crystal  symmetry  case  theory  result  lab value
LiNbO3-type magnesium titanium trioxide  R3c, no. 161  temperature: 600  Boltzmann equation in r²SCAN  mean lattice thermal conductivity in r2SCAN at 600 K 6.1 W/(m K)  -
T2-W5SiB2  -  -  r2SCAN  volume 13 Å³ per atom  -
CsTlRe2O8  R-3, no. 148  -  r²SCAN+rVV10  volume 19 Å³ per atom  -
α-silver antimony disulfide  C2/c, no. 15  -  HSE06  computed least direct gap 2.42 eV; density 4.90 g/cm³; energy above competing phases -19 meV/atom  band gap = 1.7 eV (miargyrite), density = 5.25 g/cm³ (miargyrite, specific gravity of mineral)
Mg2WMo2O8  Cmc21, no. 36  -  r²SCAN with independent particles and HSE06's gap, at long wavelengths  long-wave birefringence by independent particles 0.574; long-wave refractive index by independent particles 2.46  -
L12 Cu3Au  -  -  PBEsol  product of λ and the phonons' mean square energy 38 meV²; logarithmic mean energy of the phonons that couple 14.0 meV  -
Cd2ZnTeO6  P21/c  -  r2SCAN  density-of-states mass of the electrons 0.23 mₑ; electron mass in the lightest direction 0.23 mₑ; electron mass in the heaviest direction 0.23 mₑ; electrons' distance to the next band at their edge 3.05 eV; density-of-states mass of the holes 6.53 mₑ; hole mass in the lightest direction 2.59 mₑ  -
α-dipotassium ditelluride  -  -  HSE06  computed band gap 1.0 eV  -
TiSe2 (titanium(IV) selenide)  P63/mmc, no. 194  -  HSE06+D3  computed band gap 0.0 eV  TiSe2 (1T, normal state (1x1x1), P-3m1): band gap = 0.08 eV (300 K, ARPES)
3R-CuRhO2  -  temperature: 300  Boltzmann equation in r²SCAN  mean lattice thermal conductivity in r2SCAN at 300 K 79.0 W/(m K)  -
Cs2B2S3O13  P21/c, no. 14  -  r²SCAN+rVV10  density 3.37 g/cm³; energy above competing phases -12 meV/atom; cohesive energy 4.98 eV/atom  -
K6CoSe4  P63mc, no. 186  -  r²SCAN+rVV10  net magnetic moment 0.0 μB per atom  -
Ba3SnN  P63/mmc  -  r2SCAN  root-mean-square Fermi velocity 3.04 10⁵ m/s  -
Na2TlAgBr4  P4/mmm  -  optB86b-vdW  volume 29 Å³ per atom  -
GeAs2Te4  I4/mmm  -  r2SCAN  net magnetic moment 0.0 μB per atom  -
PaGeAs  P4/nmm  -  r2SCAN  volume 22 Å³ per atom  -
KGe5P7  Pmc21, no. 26  -  r²SCAN+rVV10  static dielectric constant 8  -
LiHBrCl  Pmn21, no. 31  -  LDA  depth of absorption at 30.4 nm by TDDFT 205.9 nm; depth of absorption at 58.4 nm by TDDFT 15.2 nm; reflectance at 30.4 nm by TDDFT 0.27 %; reflectance at 58.4 nm by TDDFT 6.2 %; depth of absorption at 30.4 nm over that at 58.4 nm 13.6  -
KSnSb  R3m, no. 160  -  HSE06  computed least direct gap 0.84 eV  -
CaB6 (calcium boride)  Pm-3m, no. 221  -  r2SCAN  volume 10 Å³ per atom  volume = 10.21 Å³/atom (diffraction)
Si4B2As4O17  Cm, no. 8  -  r²SCAN+rVV10  formation energy -2.3 eV per atom  -
LiLu2CuTe4  P21/m, no. 11  -  r²SCAN+rVV10  density-of-states mass of the electrons 1.59 mₑ; electron mass in the lightest direction 0.34 mₑ; electron mass in the heaviest direction 2.36 mₑ; electrons' distance to the next band at their edge 0.14 eV; density-of-states mass of the holes 0.67 mₑ; hole mass in the lightest direction 0.29 mₑ  -
NaLaHgI6  P3  -  PBE  computed least direct gap 1.84 eV  -
YNiB4  Cmmm, no. 65  -  LDA  density 5.75 g/cm³; states at Fermi level 0.33 per eV per atom  -